Computed values

Q: What does PBEsol give for the (110) surface of PtAuGa2 (space group Pmc21) (9.3 Å film)?
A: The surface energy per unit area is 1.13 J/m².

Task: estimate the r2SCAN+rVV10 result for Ag substituting for Cu (site 2 of 2) in Cu3Zn (space group I4/mmm) (1 in 24).
Answer: substitutional energy 0.45 eV

Q: What does PBEsol give for the (100) surface of Co8Sn (space group I4/mmm) (11.3 Å film)?
A: The magnetization M is 1.35 Bohr magnetons per atom.

Task: estimate the r2SCAN+D3(BJ) result for the (110) surface of tetragonal CuGeP2 (space group I-42d) (7.5 Å slab).
Answer: electronic density of states near the Fermi level (within about 0.2 eV) 0.315 states/eV per atom

Q: What does PBEsol give for Hf replacing Pd in pyrite-type PdSe2 (1 out of 8)?
A: The electronic density of states near the Fermi level (within about 0.4 eV) is 0.626 states/eV per atom.

Q: What does MACE-MPA-0 (machine-learned potential) give for CoCu4NiAl6 (space group P2/m)?
A: The arithmetic mean of the Voigt and Reuss shear moduli is 39.34 GPa, the Hill-averaged Young's modulus is 108.3 GPa, the frequency of the highest optical mode at Γ in the computed cell is 332.2 cm-1, the ΔH_mix relative to Co5NiAl6 (P2/m) and Cu5NiAl6 (P2/m) is -13.30 meV atom⁻¹, the Hill-averaged Poisson ratio is 0.377 and the longitudinal acoustic velocity (polycrystalline average) is 5.830 km/s.

Task: estimate the HISS result for L12 FePd3.
Answer: electronic density of states near the Fermi level (within about 0.4 eV) 0.367 states/eV per atom, electron spin polarization in an energy window around E_F -31.44 % and largest on-site spin moment 3.915 Bohr magnetons
Experiment gives it an ordered moment of 2.86 μB (Cu3Au type, for Fe).

Q: What does HISS give for tetragonal RhCo8 (space group I4/mmm) (remark: doubtful: the cells may be in different spin or electronic states, so their differences needn't come from the stated change)?
A: The electronic density of states near the Fermi level (within about 0.4 eV) is 0.255 states/eV per atom, the electron spin polarization in an energy window around E_F is -12.95 % and the largest on-site spin moment is 2.125 Bohr magnetons.

Q: What does GW (G0W0@r2SCAN) give for chalcopyrite CuBSe2 (space group I-42d)?
A: The calculated largest E_g near the Fermi energy is 1.919 eV and the calculated E_LUMO − E_HOMO is 1.919 eV.

Task: estimate the BEEF-vdW result for the (010) surface of orthorhombic SrMgAu (space group Pnma) (4.5 Å slab).
Answer: electronic density of states near the Fermi level (within about 0.2 eV) 0.713 states/eV per atom

Task: estimate the PBEsol result for the (311) surface of cubic VCo3 (space group Pm-3m) (4.2 Å slab) (remark: doubtful: the cells may differ in a second way, such as a distortion that only some of them made, so their differences needn't come from the stated change).
Answer: magnetization M 0.53 Bohr magnetons per atom

Task: estimate the GAM result for cubic PtBiSb (space group P213).
Answer: calculated VBM–CBM gap 0.00 eV

Task: estimate the PBEsol result for a nanosheet of rhombohedral ZrSHCl (space group R3m) (layer number N = 1) (remark: doubtful).
Answer: E_vac − E_VBM 6.70 eV

Q: What does HISS give for the (010) surface of CsRbTlBi (space group Imm2) (15.7 Å film) (remark: doubtful: it includes the strain energy of another functional's geometry)?
A: The surface energy per unit area is 0.18 J/m².

Q: What does PBEsol give for tetragonal FePtNi2 (space group I-4m2)?
A: The elastic constant C13 is 189.0 GPa, the elastic constant C33 is 324.0 GPa, the elastic constant C44 is 126.8 GPa, the largest on-site spin moment is 2.911 Bohr magnetons and the Hill-averaged Poisson ratio is 0.314.

Task: estimate the r2SCAN+SOC result for Cd replacing Au in cubic Nb6RhAu (space group Pm-3) (1 out of 4).
Answer: electronic density of states near the Fermi level (within about 0.4 eV) 0.933 states/eV per atom

Task: estimate the r2SCAN result for monoclinic Sr4Ni3PdIn4 (space group Pm).
Answer: formation energy per atom -0.38 eV/atom

Q: What does r2SCAN+rVV10 give for Sr replacing Rb (site 2 of 2) in monoclinic Rb2ThSnS4 (space group P2/m) (1 out of 8) (remark: doubtful)?
A: The net spin magnetic moment per cell is 0.333 Bohr magnetons and the largest on-site spin moment is 0.044 Bohr magnetons.

Q: What does SevenNet-l3i5 (machine-learned potential) give for a neutral F interstitial in tetragonal ZnTiN2 (space group I-42d) (40-site supercell, all Δμ = 0 relative to the elemental phases)?
A: The formation enthalpy is -1.35 eV.

Q: What does r2SCAN+D3(BJ)+SOC give for neutral Au on the Ir site in tetragonal Ti2Ir2Au (space group P4/mbm) (30-atom supercell)?
A: The electronic density of states near the Fermi level (within about 0.4 eV) is 0.547 states/eV per atom.

Task: estimate the PBEsol result for orthorhombic Y4IrSi7 (space group Cmmm) (two dopants in close proximity).
Answer: electronic density of states near the Fermi level (within about 0.4 eV) 0.426 states/eV per atom

Q: What does r2SCAN give for the (010) surface of orthorhombic Lu2S2Te (space group Immm) (10.4 Å slab)?
A: The surface energy per unit area is 0.45 J/m².

Q: What does PBEsol give for MgY4Ga3 (space group P4/mmm)?
A: The electronic density of states near the Fermi level (within about 0.4 eV) is 0.559 states/eV per atom.

Q: What does r2SCAN give for Ca replacing Ti (site 1 of 2) in orthorhombic BaTiO3 (space group C2221) (1 out of 6)?
A: The lattice parameter along the a axis is 5.889 Å, the length of lattice vector b is 10.04 Å, the c-axis lattice parameter is 14.57 Å, the mean distance between the dopant and its 6 nearest neighbours is 2.267 Å and the relative variation of the volume per atom is 7.860 %.

Q: What does MS-PBEl give for Cd replacing Ag in tetragonal AgAlSe2 (space group P-4m2) (1 out of 8)?
A: The calculated largest E_g near the Fermi energy is 1.023 eV and the calculated E_LUMO − E_HOMO is 0.000 eV.
In the lab, undoped AgAlSe2 (I-42d) shows a band gap of 2.55 eV.

Task: estimate the PBEsol result for trigonal In3AlGa2As3Sb3 (space group P31m).
Answer: formation energy per atom -0.16 eV/atom

Task: estimate the WC result for the (100) surface of monoclinic K2CaSn2S4 (space group C2/m) (13.0 Å slab).
Answer: calculated E_g^dir 1.204 eV

Task: estimate the r2SCAN result for S replacing P in trigonal SrYPt2P2 (space group P-3m1) (1 out of 8).
Answer: lattice parameter along the a axis 4.134 Å, c-axis lattice parameter 8.286 Å, mean distance between the dopant and its 3 nearest neighbours 2.465 Å and relative variation of the volume per atom -0.262 %

Task: estimate the PET-OMat-S (machine-learned potential) result for Sb replacing In in zincblende InP (space group F-43m) (1 out of 16).
Answer: substitutional energy 1.71 eV

Task: estimate the r2SCAN result for a neutral Ni-site vacancy (site 1 of 3) in rhombohedral Mg2LaNi9 (space group R-3m) (36-atom supercell).
Answer: electronic density of states near the Fermi level (within about 0.4 eV) 0.888 states/eV per atom, electron spin polarization in an energy window around E_F -44.70 %, net spin magnetic moment per cell 9.268 Bohr magnetons and largest on-site spin moment 0.522 Bohr magnetons

Q: What does r2SCAN give for W substituting for Ta (next to 2 Ag, 7 Al, 3 Cu and 4 Ta) in Ta2AgCuAl2 (space group Pm) (1 in 12)?
A: The substitutional energy is 0.65 eV.

Task: estimate the mBEEF result for the (110) surface of Hf2FeIn (space group P4/mmm) (6.4 Å film).
Answer: E_vac − E_F 4.13 eV